DFT results

When the gold silver antimonide Au$_5$Ag$_6$Sb$_3$ in P3m1 is calculated with LDA, the calculated energy gap is 0.00 eV.
When GaAl3N4 in Pm (-2% biaxial strain in the (010) plane) is calculated with MACE-MPA-0+D3(BJ) (machine-learned potential), the cell volume per atom is 10.4 Å³/atom.
We ran PBEsol on the Co-Ni compound Co$_2$Ni$_5$ in Immm (uniaxial [100] strain of +2%, laterally clamped) and found that its average DOS within approximately ±0.2 eV of the Fermi level is 1.319 states/eV per atom, its spin polarization P close to the Fermi level is -75.18 %, its largest local magnetic moment (spin contribution) is 1.661 Bohr magnetons, its elastic strain energy is 5.022 meV per atom and its axial stress under uniaxial loading (tensile positive) is 7.662 GPa.
We ran optB88-vdW on the zirconium bromide ZrBr$_3$ in P6$_3$/mcm (remark: doubtful) and found that its average DOS within approximately ±0.2 eV of the Fermi level is 0.401 states/eV per atom.
When the Ti-Mo-Al compound TiMo$_2$Al in Fm$\bar{3}$m (in the TiRu$_2$Al lattice) is calculated with LDA, the ⟨d$_{NN}$⟩ is 2.591 angstrom and the average nearest-neighbor distance at the 8-coordinate Mo site is 2.591 angstrom.
We ran PBE+D3(BJ) on CGe$_3$Si$_2$ in Imm2 (pressurized to 15 GPa) and found that its average DOS within approximately ±0.2 eV of the Fermi level is 0.113 states/eV per atom.
We ran PBE on a sheet of BiSbI6 (-2% uniaxial strain along a shortest lattice vector) (remark: doubtful) and found that its harmonic mean of the directional hole effective masses is 2.298 m0.
When the sodium bismuth selenide NaBiSe$_2$ in R$\bar{3}$m is calculated with PW91 (remark: doubtful), the harmonic mean of the directional hole effective masses is 0.735 m0.
When SnGeHfZrO6 in R3m is calculated with PBE, the electron effective mass m* is 0.52 m0.
We ran PBE+D3(BJ) on the tin selenide SnSe$_2$ in P6$_3$/mmc and found that its cell volume per atom is 24.4 Å³/atom. Measurements on SnSe2 (P-3m1) find a volume of 25.74 Å³/atom (diffraction).
We ran vdW-DF-C09 on 1T-S$_2$V (in the TaS$_2$ lattice) (remark: without LO-TO splitting) and found that its highest Γ-point phonon frequency is 367 cm-1. When unstrained S2V (P-3m1) is measured, the highest zone-centre phonon is 390 cm⁻¹ (powder, 5 K, far-infrared absorption in a CsI pellet).
When ClH$_2$Na$_2$Sb in Pm (pressurized to 3 GPa) is calculated with HSE06@PBE, the calculated energy gap is 1.06 eV.